| Compound | Symmetry | Case | Theory | Remark | Result | experiment |
|---|---|---|---|---|---|---|
| CdMgSSe | P3m1 | (112̄0) surface, 8.3 Å film | HSE | - | calculated minimum vertical band gap 3.265 eV | - |
| AlNb₄C₃ MAX phase | - | Mg substitutional on Al, 16.7% Mg | r²SCAN | - | mean density of states in a window of roughly ±0.4 eV centred on EF 0.276 states/eV per atom | - |
| Ir₂Y₅LaO₁₄ | C2/m | - | HISS | doubtful | calculated bandgap energy 1.85 eV | - |
| Ge₂STe | P2₁/m | (100) surface, 5.8 Å film | HSEsol+SOC | doubtful: the cell's symmetry or starting geometry may have kept it from a lower structure | EA 3.30 eV | - |
| SnPtLu | P6̄2m | - | vdW-DF2 | doubtful: it includes the strain energy of another functional's geometry | E_form -0.80 eV atom⁻¹ | - |
| Sn₂NaKCl₆ | R3 | neutral Na antisite on the Sn site (3-fold site), 30-atom cell | HSE | - | calculated largest eigenvalue gap in the neighborhood of the Fermi level 2.518 eV; calculated highest occupied to lowest unoccupied eigenvalue gap 0.000 eV | - |
| Cs2V5O13 | I4mm | neutral O vacancy (site 1 of 4), 40-atom cell | r²SCAN+rVV10 | - | total spin magnetic moment of the cell 3.998 μ_B; largest atomic spin magnetic moment 1.683 μ_B | - |
| double perovskite IrLaBa₂O₆ | R3̄ | F substitutional on O, 1 in 18 | HSE | - | substitution energy E_sub -1.76 eV | - |
| Nb₈AsP₇ | P1 | neutral Nb vacancy (site 1 of 5), 32-atom cell | N12 | - | calculated highest occupied to lowest unoccupied eigenvalue gap 0.000 eV | - |
| Al₂Ca₂O₅ | Fmmm | Zn substitutional on Al (4-fold site), 1 in 8 | r²SCAN | - | substitution energy E_sub 5.81 eV | - |
| Ba2PtZn3Ga4 | P-4m2 | Al substituting for Pt, 1 in 4 | GGA-PBEsol | - | mean density of states in a window of roughly ±0.4 eV centred on EF 0.484 states/eV per atom | - |
| InSbSe | Cm | Bi substituting for Se (site 2 of 2), 1 in 12 | rev-vdW-DF2 | - | substitution energy E_sub 1.83 eV | - |
| Ge₂N₂O | Cmc2₁ | Si substitutional on Ge, 1 in 16 | r²SCAN | - | cell parameter a 9.297 Å; b lattice parameter 5.758 Å; c-axis lattice parameter 5.107 Å; doped-site bond distance d_avg, averaged over the 4 nearest neighbours 1.709 Å; ΔV/V (per-atom volumes) -0.960 % | - |
| Rb2PdSSe | Imm2 | (100) surface, 3.7 Å film | GGA-PBEsol | - | EA 3.34 eV | - |
| BiAu₂Y₂ | P4/mbm | - | GGA-PBEsol | without LO-TO splitting | highest-frequency Γ mode without LO–TO splitting 171 cm-1 | - |
| BaSr3Zn2 | C2/m | - | r²SCAN | - | E_form -0.12 eV atom⁻¹ | - |
| Nb3Se4 | P63/m | (0001) surface, 8.6 Å film | r²SCAN | - | mean nearest-neighbour distance 2.550 Å; z_max − z_min of the slab's atomic positions 7.465 Å; minimum interatomic distance 2.447 Å | - |
| CrSbSe3 | Pnma | Ni substituting for Cr, 1 in 8 | MACE-MPA-0 (machine-learned potential) | - | substitution energy E_sub 1.00 eV | - |
| MoVTa | P4/nmm | (100) surface, 7.8 Å film | MACE-MPA-0 (machine-learned potential) | - | surface energy γ 2.97 J m-2 | - |
| PtB | P3̄m1 | (112̄0) surface, 7.7 Å film | HISS+SOC | doubtful: it includes the strain energy of another functional's geometry | surface energy γ 2.11 J m-2 | - |
| TaGaO₄ | Pnc2 | neutral O vacancy (next to 2 Ga and 1 Ta), 24-atom cell | DD-RSH-CAM | - | calculated largest eigenvalue gap in the neighborhood of the Fermi level 3.693 eV; calculated highest occupied to lowest unoccupied eigenvalue gap 3.693 eV | undoped TaGaO4 (P2/c): band gap 4.61 eV (powder, diffuse reflectance) |
| Ga₂Co₂Y | I4/mmm | - | v2-sregTM | - | mean density of states in a window of roughly ±0.2 eV centred on EF 0.574 states/eV per atom | - |
| GeSi₅ | P2/c | (001) surface, 12.3 Å film, hydrogen-capped | HSE | doubtful: the cells may differ in a second way, such as a distortion that only some of them made, so their differences needn't come from the stated change | ionization potential (IP) 5.36 eV | - |
| HfTiIr4Ga2 | Cmmm | - | WC | - | calculated bandgap energy 0.00 eV | - |
| 2H-NiBaO₃ | - | Lu substitutional on Ba, 1 in 6 | GGA-PBEsol | - | total spin magnetic moment of the cell 1 μ_B; largest atomic spin magnetic moment 0.669 μ_B | - |
| Ba2MgB2O6 | R-3m | Ga substituting for B, 1 in 8 | DD-PBE0 | - | calculated largest eigenvalue gap in the neighborhood of the Fermi level 7.024 eV; calculated highest occupied to lowest unoccupied eigenvalue gap 7.024 eV | - |
| Sn₂Ge₃S₂Se₃ | Cm | Pb substitutional on Ge (site 1 of 3), 1 in 9 | GGA-PBEsol | - | cell parameter a 7.045 Å; b lattice parameter 3.984 Å; c-axis lattice parameter 16.52 Å; doped-site bond distance d_avg, averaged over the 6 nearest neighbours 2.945 Å; ΔV/V (per-atom volumes) 2.229 % | - |
| LiKBr₂ | Cmcm | (010) surface, 21.7 Å film | HSE | - | calculated minimum vertical band gap 5.273 eV | - |
| MnNbAs | P6̄2m | - | GGA-PBEsol | not the ground state | mean density of states in a window of roughly ±0.2 eV centred on EF 0.643 states/eV per atom; spin polarization near EF 7.73 %; Voigt–Reuss–Hill shear modulus 91.28 GPa; Young's modulus E in the Hill approximation 239.2 GPa; stiffness matrix element C11 308.6 GPa; stiffness matrix element C12 138.5 GPa | - |
| Ga₂Ni₂RuFeMn₂ | P4̄m2 | - | DFT-LDA | - | net spin moment 0.98 μB per atom | - |
| SnIn₂O₅ | Cmcm | (001) surface, 10.5 Å film | HSE | - | calculated minimum vertical band gap 3.083 eV | - |
| CdFrCl₃ | Pm3̄m | In substitutional on Cd, 1 in 8 | r²SCAN | - | substitution energy E_sub 0.68 eV | - |